Calculated properties

SnSiO4 [No. 65], [001]–[010] shear strain: +2.25% by rev-vdW-DF2 -> hole mass (harmonic mean over directions) 1.553 m_e, energy relative to the unstrained cell 1.140 meV/atom, shear stress 1.583 GPa
GaAlN2 [No. 156], +2% biaxial strain parallel to (0001) by DFT (PBE) (remark: doubtful: it includes the strain energy of another functional's geometry) -> energy relative to the unstrained cell 2.908 meV/atom
CsSnF3 [Pm-3m] by DFT (PBEsol) -> formation energy -2.47 eV/atom
YGa5N6 [Cm] by MACE-MPA-0 (machine-learned potential) (remark: without LO-TO splitting) -> highest zone-center phonon 650 cm-1
CsSnBrI2 perovskite [No. 123], -0.75% biaxial strain parallel to (001) by r2SCAN meta-GGA -> volume 45.1 Å³/atom
ZrPtS2Se2, sheet, +1.5% uniaxial strain along a shortest lattice vector by MS2 (remark: doubtful) -> electron affinity 5.17 eV
NbW3S8 [No. 187], -2.4% biaxial strain parallel to (0001) by PBE+D3(BJ) -> volume 16.9 Å³/atom
Hf3S4Se2 [P-3m1], P-3m1 order with 33% unlike pairs by PET-MAD-S 1.6+D3(BJ) (machine-learned potential) -> volume 23.3 Å³/atom
Sr4ZrTi3O12 [No. 47], under 6 GPa by rigid-ion Morse (force field) -> volume 12.3 Å³/atom
2H-AlP by DFT (PBE) -> lowest optical phonon at the zone centre (negative if imaginary) 105.3 cm⁻¹, mean electronic relative permittivity 8.203 [experiment: AlP (sphalerite, F-43m): electronic permittivity = 7.5 (derived from refractive index measurements)]
Rb2CoSe2 [Ibam] by MACE-MPA-0 (machine-learned potential) (remark: not the ground state) -> volume 32.7 Å³/atom
AuAlSSe [Cc] by DFT (PBEsol) -> hole mass (harmonic mean over directions) 0.357 m_e
SnGeSeTe [No. 6] by r2SCAN meta-GGA -> theoretical band gap 0.59 eV
RuNiGeSi [No. 11], +4.5% biaxial strain parallel to (010) by DFT (PBE) -> density of states within about 0.2 eV of the Fermi level 0.455 states/eV per atom, energy relative to the unstrained cell 48.12 meV/atom, mean in-plane stress, positive in tension 11.97 GPa
YGa3N4 [No. 221] by HSE06 hybrid DFT -> theoretical band gap 0.29 eV
HfSn [No. 198] by MACE-MPA-0 (machine-learned potential) -> volume 22.7 Å³/atom [experiment: volume = 21.88 Å³/atom (diffraction)]
CuNbO3 [No. 167] by WC -> volume 11.0 Å³/atom [experiment: CuNbO3 (C2/m): volume = 13.54 Å³/atom (diffraction)]
Si2GeO6 [No. 21], +1.6% uniaxial deformation along [100], cell otherwise fixed by DFT (PBE) -> mean distance to the nearest neighbour 1.644 Å, shortest distance from Ge to its first shell of neighbours 1.750 Å, longest distance from Ge to its first shell of neighbours 1.750 Å
Sr3ZnPtO6 [No. 167] by DFT (PBE) -> hole mass (harmonic mean over directions) 1.791 m_e
ScB2N3 [No. 42], in the unit cell of AlB2N3 by rVV10 (remark: doubtful) -> hole mass (harmonic mean over directions) 1.920 m_e
PdNi2Si6 [No. 139], under 4.5 GPa by RPBE -> theoretical band gap 0.00 eV
CaCl2, two-dimensional (2D) nanosheet, in-plane uniaxial ε = -3%, ⊥ shortest lattice translation by DFT-LDA (remark: doubtful) -> hole mass (harmonic mean over directions) 3.078 m_e
α-ZrSi [No. 62] by PET-OMat-S (machine-learned potential) -> volume 17.7 Å³/atom [experiment: volume = 17.41 Å³/atom (diffraction)]
Tm2ZrV3Ge6 [No. 71] by DFT (PBE) -> lattice constant a 5.465 Å, lattice constant b 8.380 Å, lattice constant c 18.53 Å
MnO2 [No. 102] by rSCAN (remark: doubtful) -> electron effective mass 1.24 m_e
PdAuBi8 [No. 21], -3% (100) biaxial strain, out-of-plane dimension fixed by DFT (PBEsol) -> density of states within about 0.2 eV of the Fermi level 0.567 states/eV per atom, energy relative to the unstrained cell 23.68 meV/atom, mean in-plane stress, positive in tension -4.824 GPa
zinc-blende InSb [F-43m], +1% uniaxial strain along [111] by r2SCAN meta-GGA -> energy relative to the unstrained cell 0.727 meV/atom, uniaxial stress, positive in tension 0.679 GPa
B-Ta2O5 [C2/c], -1.2% biaxial strain in the (001) plane by HSE06@PBE -> theoretical band gap 5.07 eV [experiment: unstrained Ta2O5 (phase not stated): band gap = 4.2 eV (300 K)]
InGaAlN3 [No. 8], uniaxial strain ε = +2.4% along [100] by DFT (PBE) -> energy relative to the unstrained cell 5.074 meV/atom, uniaxial stress, positive in tension 5.437 GPa
LiMg2 [P63/mmc], -1% uniaxial strain along [0001] by DFT (PBE) -> mean transverse strain 0.122 %
CoNiIn2 [No. 123], -1.6% biaxial strain parallel to (001) by DFT (PBEsol) -> lowest optical phonon at the zone centre (negative if imaginary) 115.2 cm⁻¹
AlB2P3 [Cmcm], at 1.5 GPa by rev-vdW-DF2 -> longest distance from B to its first shell of neighbours 1.907 Å, change in volume -5.080 %